Simulation summary

formula  space group  experimental value  method  formation energy per atom [eV per atom]
LaLuBiO2  P4/mmm  -  r2SCAN+rVV10  -2.90
AlMg2Sc  P4/mmm  -  r2SCAN meta-GGA  -0.20
SiI3 (disilicon hexaiodide)  R-3  -  HSE06+D3  -0.38
ScNiAs  P63mc  -  r2SCAN+rVV10  -1.08
F2K2O2Ti  P2_1/m  -  r2SCAN+rVV10  -3.14
Au2Se4SiSr  I222  -  r2SCAN+rVV10  -0.78
C2NiTh  Amm2  -  r2SCAN meta-GGA  -0.32
Hf2NiP  P21/m  -  r2SCAN meta-GGA  -1.04
Hg3Ta2O2F8  P1  -  r2SCAN+rVV10  -2.65
Nb5ZnZr2  P4mm  -  r2SCAN meta-GGA  -0.03
HfB12  Fm-3m  -  DFT (PBEsol)  -0.20
CsBF4 (cesium fluoborate)  F-43m  CsBF4 (Pnma): formation enthalpy -1888 kJ/mol (298.15 K, National Bureau of Standards critical evaluation of thermochemical measurements)  r2SCAN meta-GGA  -3.24
AsCuMg  P6_3mc  -  r2SCAN meta-GGA  -0.40
Br3I5Rb2Tl2  P4mm  -  r2SCAN meta-GGA  -0.94
Be22Hf6Li  Fm-3m  -  r2SCAN meta-GGA  -0.20
BiBr2SbSe2  P3m1  -  r2SCAN+rVV10  -0.54
SrHg2  P6/mmm  -  r2SCAN meta-GGA  -0.56
defect chalcopyrite mercury indium selenide  -  -  HSE06 hybrid DFT  -0.58
LiIn4F5  I4/m  -  r2SCAN meta-GGA  -2.06
Pd6SnTe2  I4mm  -  r2SCAN meta-GGA  -0.43
NaLaO2 (sodium lanthanum oxide)  R-3m  -  r2SCAN meta-GGA  -2.84
ZnSnF6  R-3  -  r2SCAN meta-GGA  -2.69
Cu4P3Sr  P4/mmm  -  r2SCAN meta-GGA  -0.46
Ga2PSe  P-3m1  -  rev-vdW-DF2  -0.46
O25PTa9  I-4  -  r2SCAN meta-GGA  -3.04
KRbTe2  Pmc2_1  -  r2SCAN+rVV10  -1.02
F6LuRb3  P2_1/c  -  r2SCAN meta-GGA  -3.55
Ba4OCl6 (barium oxide chloride)  P6_3mc  -  r2SCAN+rVV10  -3.05
HgPtSSe  P2_1  -  r2SCAN+rVV10  -0.34
AsSbZn  Pna2_1  -  r2SCAN+D4  -0.11
AsLa2PPd2  P-6m2  -  r2SCAN meta-GGA  -1.41
O2Te3Th2  P4mm  -  DFT (PBEsol)  -2.06